r2SCAN+SOC gives the S_Te defect in rock-salt CaTe (#225) (1 in 16) (remark: doubtful: it includes the strain energy of another functional's geometry) a substitution energy E_sub of -0.7 eV.
PET-MAD-S 1.6+D3(BJ) (machine-learned potential) predicts that a 2D slab of monoclinic ScBi2SbTe6 (#8) (2 layers) has a cleavage energy of 0.3 J/m^2.
DFT (PBEsol) predicts that trigonal InGaAl4P6 (#156) has a volume per atom of 21 Å3/atom.
DFT (PBEsol) gives tetragonal LaNiBN (#129) a volume per atom of 13 Å3/atom. Experimentally, it has a volume of 13.29 Å³/atom (diffraction).